DFT results

r²SCAN gives C40 VSi2 in P6422 (remark: metallic, and in good metals electrons carry most of the heat) an electronic contribution to the thermal conductivity at room temperature (Wiedemann–Franz law) of 15 W m⁻¹ K⁻¹, a K/G of 1.16, a longitudinal sound velocity of 9.24 km/s, a transverse sound velocity of 5.85 km/s, an average elastic wave velocity vm of 6.44 km/s, a Debye temperature of 826 K and a minimum lattice thermal conductivity of 2.2 W m⁻¹ K⁻¹. In experiments on it, the longitudinal speed of sound is 8.76 km/s (by ultrasonic measurement), the transverse speed of sound is 5.535 km/s (ultrasonic) and the Debye temperature is 660 K (calorimetric, low-temperature specific heat). r²SCAN gives C3Ge3Ta4Ti2 in No. 15 a density of states at the Fermi level with spin-orbit coupling of 0.52 per eV per atom. r²SCAN+U gives CoF6NiSr in No. 163 a zz component of the Sr electric-field-gradient tensor in its principal axis system of -3.35 ×10²¹ V/m², an asymmetry parameter of the electric field gradient at Sr of 0.00, a Sr NQCC (absolute value) of 24.7 MHz, a highest nuclear quadrupole resonance frequency of strontium of 4.12 MHz, a zz component of the Ni electric-field-gradient tensor in its principal axis system of 0.186 ×10²¹ V/m² and an asymmetry parameter of the electric field gradient at Ni of 0.00. r²SCAN shifted to the HSE06 gap+SOC gives Ca2F2Po in No. 139 a refractive index perpendicular to the c axis at 589 nm of 2.82 and a c-axis refractive index at 589 nm of 2.26. r²SCAN+rVV10 gives In2S3Si in No. 2 a K/G of 1.82, a longitudinal sound velocity of 2.84 km/s, a transverse sound velocity of 1.60 km/s, an average elastic wave velocity vm of 1.78 km/s, a Debye temperature of 181 K and a minimum lattice thermal conductivity of 0.39 W m⁻¹ K⁻¹. HSE gives bismuth telluride in No. 42 a calculated smallest valence-to-conduction band separation at the same k-point of 0.79 eV, a calculated band gap including spin-orbit coupling of 0.17 eV and a calculated Eg^dir (with SOC) of 0.19 eV. In the lab, Bi2Te3 (R-3m) shows a smallest direct gap of 0.18 eV. In the lab, Bi2Te3 (Sb2Te3 type) shows a band gap of 0.13 eV (single crystal, 290 K, indirect, nearly intrinsic crystal, optical transmission). HSE gives C9H9N3O4 in No. 2 a calculated electronic band gap of 5.01 eV. r²SCAN+SOC gives Al2Ca3Sb4 in No. 58 an energy separation of the spin-split valence bands of 0.00 meV, a coefficient α of the SOC-induced valence-band spin splitting of 0.00 eV Å, a conduction-electron spin splitting of 0.00 meV and a conduction-band spin-splitting constant α of 0.00 eV Å.